DFT results

hexagonal TiAl (space group P-6m2) (at 8 GPa) was studied in RPBE, where its average volume per atom equals 16 A^3/atom.
Within DFT (PBE), HfTiN2 (space group P-6m2) is found to have an average volume per atom of 11 A^3/atom.
Within r2SCAN+D3(BJ)-ATM, hexagonal ordered W$_{0.5}$Mo$_{0.5}$Se$_{2}$ (space group P-6m2) is found to have an average volume per atom of 21 A^3/atom.
wurtzite CdSe (space group P63mc) (-1% uniaxial strain along [0001]) was studied in Stillinger-Weber (force field), where its average volume per atom equals 28 A^3/atom. Experiment gives unstrained CdSe (P63mc) a volume of 28.05 Å³/atom (diffraction).
Within r2SCAN meta-GGA, tetragonal NaAuRe$_{2}$O$_{8}$ (space group I-4) (at 3 GPa) is found to have an average volume per atom of 13 A^3/atom.
orthorhombic Dy$_{3}$Mn$_{2}$Ga$_{3}$ (space group Cmcm) was studied in DFT (PBE), where its average volume per atom equals 21 A^3/atom.
monoclinic ordered GeSe$_{0.75}$Te$_{0.25}$ (space group Pm) ((001) in-plane biaxial strain of -2%) was studied in r2SCAN+rVV10, where its average volume per atom equals 24 A^3/atom.
rhombohedral ordered Si$_{0.5}$Ge$_{0.5}$ (space group R-3m) ((0001) in-plane biaxial strain of -1%) was studied in DFT (PBEsol), where its average volume per atom equals 21 A^3/atom.
tetragonal YTaO$_{4}$ (space group P-4m2) was studied in MACE-MPA-0 (machine-learned potential), where its average volume per atom equals 12 A^3/atom. Measurements on YTaO4 (P2/c) find a volume of 12.25 Å³/atom (diffraction).
trigonal SnMoS$_{3}$Se (space group P3m1) was studied in rVV10, where its average volume per atom equals 22 A^3/atom.
orthorhombic MgW (space group Cmmm) was studied in DFT (PBE), where its average volume per atom equals 17 A^3/atom. Experiment gives MgW (P2/c) a volume of 32.58 Å³/atom (diffraction).
ilmenite LiNbO$_{3}$ ((0001) in-plane biaxial strain of -0.75%) was studied in DFT (PBEsol), where its average volume per atom equals 11 A^3/atom. In experiments on unstrained LiNbO3 (R-3), the volume is 11.26 Å³/atom (diffraction).